| Formula | Space group | Case | experimental value | Functional | Remark | Result |
|---|---|---|---|---|---|---|
| Mg3BeO4 | P6_3mc | - | - | PBEsol | - | κl,avg (300 K) 28.16 W/mK; κph(300 K) perpendicular to the c axis 25.24 W/mK; κL along the c axis at 300 K 33.98 W/mK; Tr(κL)/3 at 300 K with zero isotopic mass variance 29.06 W/mK |
| γ-silicon nitride | - | under uniaxial strain of +3% in the [111] direction | unstrained Si3N4 (P63/m): thermal conductivity 69 W/(m K) (in the basal plane, 300 K); unstrained Si3N4 (phase not stated): thermal conductivity 29 W/(m K) (ceramic); unstrained Si3N4 (β, P63/m): thermal conductivity 180 W/(m K) (single crystal, along c, single grain within a sintered ceramic, thermoreflectance microscopy) | PET-OMat-S (machine-learned potential) | - | κl,avg (300 K) 73.25 W/mK; κph(300 K) perpendicular to the c axis 74.14 W/mK; κL along the c axis at 300 K 71.45 W/mK; Tr(κL)/3 at 300 K with zero isotopic mass variance 74.83 W/mK |
| anatase-type zirconia | I4_1/amd | - | ZrO2 (phase not stated): thermal conductivity 0.0195 W/(cm K) (ceramic, 298 K) | r2SCAN | doubtful: two programs disagree under PBEsol | κl,avg (300 K) 15.16 W/mK; κph(300 K) perpendicular to the c axis 18.15 W/mK; Tr(κL)/3 at 300 K with zero isotopic mass variance 15.32 W/mK |
| Hg2Zn3S5 | R3m | - | - | PBEsol | doubtful | κl,avg (300 K) 1.520 W/mK; κL along the c axis at 300 K 0.446 W/mK |
| AlGaN2 | P4/nmm | 4 + 4 superlattice | - | r2SCAN | - | κl,avg (300 K) 14.04 W/mK; κph(300 K) perpendicular to the c axis 14.63 W/mK; κL along the c axis at 300 K 12.85 W/mK; Tr(κL)/3 at 300 K with zero isotopic mass variance 14.11 W/mK |
| LiVOsPb | F-43m | - | - | r2SCAN | doubtful: two programs disagree under PBEsol | κl,avg (300 K) 3.410 W/mK; Tr(κL)/3 at 300 K with zero isotopic mass variance 3.422 W/mK |
| SnSSe | I4_1md | under uniaxial strain of +1.5% in the [110] direction | - | PET-MAD-S 1.6 (machine-learned potential) | - | κl,avg (300 K) 4.124 W/mK; κph(300 K) perpendicular to the c axis 4.151 W/mK; κL along the c axis at 300 K 4.070 W/mK; Tr(κL)/3 at 300 K with zero isotopic mass variance 4.173 W/mK |
| magnesium telluride | Fm-3m | - | - | r2SCAN | - | κl,avg (300 K) 5.108 W/mK; Tr(κL)/3 at 300 K with zero isotopic mass variance 5.195 W/mK |
| perovskite potassium zinc fluoride | - | - | thermal conductivity 5.5 W/(m K) (295 K) | PET-MAD-S 1.6 (machine-learned potential) | - | κl,avg (300 K) 3.451 W/mK; Tr(κL)/3 at 300 K with zero isotopic mass variance 3.463 W/mK |
| wurtzite BP | P63mc | - | BP (F-43m): thermal conductivity 490 W/(m K); BP (cubic, F-43m): thermal conductivity 500 W/(m K) (298 K) | PBEsol | - | κl,avg (300 K) 433.3 W/mK; κph(300 K) perpendicular to the c axis 460.7 W/mK; κL along the c axis at 300 K 378.5 W/mK; Tr(κL)/3 at 300 K with zero isotopic mass variance 472.7 W/mK |
| LiCaP | P4/nmm | - | - | r2SCAN | - | κl,avg (300 K) 7.015 W/mK; κph(300 K) perpendicular to the c axis 7.571 W/mK; κL along the c axis at 300 K 5.904 W/mK; Tr(κL)/3 at 300 K with zero isotopic mass variance 7.255 W/mK |
| LiBeN | P2_1/c | - | - | r2SCAN | - | κl,avg (300 K) 17.00 W/mK; Tr(κL)/3 at 300 K with zero isotopic mass variance 17.41 W/mK |
| Ga2AsSb | Pmn21 | - | - | PET-MAD-S 1.6 (machine-learned potential) | - | κl,avg (300 K) 21.51 W/mK; Tr(κL)/3 at 300 K with zero isotopic mass variance 21.92 W/mK |
| Al2BAs3 | P3m1 | at 3 GPa | - | PET-OMat-S (machine-learned potential) | - | κl,avg (300 K) 32.01 W/mK; κph(300 K) perpendicular to the c axis 34.89 W/mK; κL along the c axis at 300 K 26.24 W/mK; Tr(κL)/3 at 300 K with zero isotopic mass variance 32.18 W/mK |
| Sc2AlN3 | P-3m1 | +0.8% biaxial strain in the (0001) plane | - | PET-OMat-S (machine-learned potential) | - | κl,avg (300 K) 14.44 W/mK; κph(300 K) perpendicular to the c axis 14.41 W/mK; κL along the c axis at 300 K 14.51 W/mK; Tr(κL)/3 at 300 K with zero isotopic mass variance 14.45 W/mK |
| B6AsN5 | P31m | - | - | PET-OMAD-S (machine-learned potential) | - | κl,avg (300 K) 88.73 W/mK; κph(300 K) perpendicular to the c axis 85.15 W/mK; κL along the c axis at 300 K 95.89 W/mK; Tr(κL)/3 at 300 K with zero isotopic mass variance 97.11 W/mK |
| Ga2SbBi | I-42d | - | - | r2SCAN | doubtful | κl,avg (300 K) 14.16 W/mK; κph(300 K) perpendicular to the c axis 14.37 W/mK; κL along the c axis at 300 K 13.75 W/mK; Tr(κL)/3 at 300 K with zero isotopic mass variance 14.35 W/mK |
| RbZnP | P4/nmm | - | - | r2SCAN | - | κl,avg (300 K) 3.216 W/mK; κph(300 K) perpendicular to the c axis 4.219 W/mK; κL along the c axis at 300 K 1.211 W/mK; Tr(κL)/3 at 300 K with zero isotopic mass variance 3.253 W/mK |
| BeZnSe2 | P3m1 | - | - | r2SCAN | - | κl,avg (300 K) 22.27 W/mK; κph(300 K) perpendicular to the c axis 24.57 W/mK; κL along the c axis at 300 K 17.67 W/mK; Tr(κL)/3 at 300 K with zero isotopic mass variance 24.57 W/mK |
| LaSc3N4 | P-43m | - | - | PET-MAD-S 1.6+D3(BJ) (machine-learned potential) | - | κl,avg (300 K) 17.74 W/mK; Tr(κL)/3 at 300 K with zero isotopic mass variance 17.74 W/mK |
| GaAlP2 | P-4m2 | under 3 GPa pressure | - | PET-MAD-S 1.6 (machine-learned potential) | - | κl,avg (300 K) 55.38 W/mK; κph(300 K) perpendicular to the c axis 60.06 W/mK; κL along the c axis at 300 K 46.01 W/mK; Tr(κL)/3 at 300 K with zero isotopic mass variance 56.99 W/mK |
| LiBeP | P4/nmm | under uniaxial strain of +0.75% in the [001] direction | - | PET-OMAD-S (machine-learned potential) | - | κl,avg (300 K) 9.802 W/mK; κph(300 K) perpendicular to the c axis 12.12 W/mK; κL along the c axis at 300 K 5.168 W/mK; Tr(κL)/3 at 300 K with zero isotopic mass variance 9.921 W/mK |
| GaAl2As2Sb | I-4m2 | - | - | r2SCAN | - | κl,avg (300 K) 35.86 W/mK; κph(300 K) perpendicular to the c axis 38.72 W/mK; Tr(κL)/3 at 300 K with zero isotopic mass variance 36.60 W/mK |
| zinc blende boron nitride | - | - | thermal conductivity 6 W/(cm K) (cubic, polycrystal) | PET-OMAD-S (machine-learned potential) | - | κl,avg (300 K) 814.5 W/mK; Tr(κL)/3 at 300 K with zero isotopic mass variance 1548 W/mK |